Calculated properties

Task: estimate the PBE result for HfSi$_{2}$GeO$_{8}$ (space group P2/m).
Answer: formation energy from the elements -2.49 eV/atom

Q: What does PBEsol give for MnNi$_{3}$ (space group P4/mmm)?
A: The net magnetic moment μ is 0.74 μB per atom.
Experiment gives MnNi3 (Cu3Au type, Pm-3m) a saturation moment per atom of 1.1 μB (0 K, ordered state).

Q: What does r2SCAN give for NdGaGe (space group P-6m2) (remark: not the ground state)?
A: The electronic DOS in a window of about ±0.2 eV centered on the Fermi energy is 1.084 states/eV per atom, the mean Fermi velocity ⟨v$_{F}$⟩ is 2.346 10⁵ m/s, the DOS spin polarization near E$_{F}$ is 63.35 % and the largest atomic spin magnetic moment is 2.936 μB.

Q: What does PBEsol give for Ga$_{2}$AlAs$_{3}$ (space group P-4m2) (P-4m2 configuration, 22% heteroatomic pairs)?
A: The volume is 23.0 Å³ per atom.

Q: What does HSE06@PBE give for InAlN$_{2}$ (space group P-6m2)?
A: The calculated direct band gap is 2.390 eV.
Measurements on Al0.5In0.5N (alloy, wurtzite, P63mc) find an optical gap of 2.56 eV (film, sputtered on sapphire, degenerate n-type 10^20-10^21 cm-3, Burstein-Moss shifted).

Q: What does AM05 give for HgZnSe$_{2}$ (space group R3m)?
A: The volume is 25.7 Å³ per atom.

Task: estimate the PBE+D4 result for InAlAsSb (space group Pmm2) (with the lattice vectors of InGaAsSb).
Answer: Voigt–Reuss–Hill shear modulus 27.35 GPa and E$_{VRH}$ 69.92 GPa

Task: estimate the PET-OMat-S (machine-learned potential) result for AgCd (space group Fd-3m).
Answer: volume 19.5 Å³ per atom
Experiment gives AgCd (Pm-3m) a volume of 18.46 Å³/atom (diffraction).

Task: estimate the PET-OMat-S (machine-learned potential) result for Fe$_{5}$Mn$_{4}$Pt (space group P4/mmm).
Answer: Voigt–Reuss–Hill shear modulus 59.38 GPa, E$_{VRH}$ 159.7 GPa, C11 240.8 GPa, C12 156.1 GPa, C13 159.1 GPa and C33 166.0 GPa

Q: What does vdW-DF2 give for Li4TaRh3O8 (space group R-3m)?
A: The formation energy from the elements is -1.92 eV/atom.

Q: What does RPBE give for a sheet of PbSnS$_{2}$ (both in-plane lattice constants changed by +0.75%) (remark: doubtful)?
A: The electron effective mass is 0.21 m_0.

Q: What does MACE-MPA-0 (machine-learned potential) give for SnSi5Ge6 (space group Cm) (+1% uniaxial strain along [010], other dimensions held)?
A: The strain energy is 0.832 meV/atom and the axial stress under uniaxial loading (tensile positive) is 1.161 GPa.

Task: estimate the LDA result for ZrPtS4 (space group P2/m).
Answer: electron effective mass 0.42 m_0

Q: What does PW91 give for TiSi$_{2}$O$_{6}$ (space group C222) (+2% isotropic strain within the (001) plane)?
A: The calculated band gap is 4.13 eV.

Task: estimate the PET-OMat-S (machine-learned potential) result for Co$_{3}$Pd$_{2}$Ni$_{2}$ (space group R3m).
Answer: formation energy from the elements 0.07 eV/atom

Task: estimate the GW (G₀W₀@PBE) result for 2H-CuGaO$_{2}$ (space group P6$_{3}$/mmc) (+2% isotropic strain within the (0001) plane).
Answer: calculated band gap 1.79 eV
Measurements on unstrained CuGaO2 (delafossite) find an optical gap of 3.6 eV (direct absorption edge).

Q: What does PBE give for Y$_{9}$Sc$_{2}$InN$_{12}$ (space group C2/m) (+2% uniaxial deformation along [001])?
A: The calculated band gap is 0.50 eV.

Task: estimate the PET-MAD-S 1.6 (machine-learned potential) result for CsSrF$_{3}$ (space group R-3c).
Answer: volume 21.5 Å³ per atom

Task: estimate the PBEsol result for Mn$_{3}$Co$_{2}$Ni (space group Cmmm).
Answer: formation energy from the elements 0.03 eV/atom

Task: estimate the PET-MAD-S 1.6 (machine-learned potential) result for Al$_{3}$B$_{5}$As$_{8}$ (space group Cm) (-1% isotropic strain within the (010) plane).
Answer: strain energy 2.231 meV/atom and mean in-plane stress (negative in compression) -2.147 GPa

Task: estimate the r2SCAN result for GeSi$_{5}$ (space group Pmma) (-0.8% uniaxial deformation along [010]).
Answer: harmonic mean of the directional hole effective masses 0.203 m_0, strain energy 0.724 meV/atom and axial stress under uniaxial loading (tensile positive) -1.371 GPa

Q: What does PBE give for ZnGeN2 (space group R3m)?
A: The mass density is 5.753 g/cc, the mean distance to the closest neighbouring atom is 1.892 Å, the a-axis lattice constant is 3.224 Å, the c is 15.97 Å and the mean Zn-site bond distance (CN = 4) is 2.018 Å.

Q: What does PBE+U give for CoZn3Cr8O16 (space group C222)?
A: The largest atomic spin magnetic moment is 2.940 μB.

Q: What does PBEsol give for Ni3Pd (space group Pmmn)?
A: The net magnetic moment μ is 0.59 μB per atom.
Experimentally, Ni0.75Pd0.25 (alloy, Fm-3m) has a saturation moment per atom of 0.59 μB.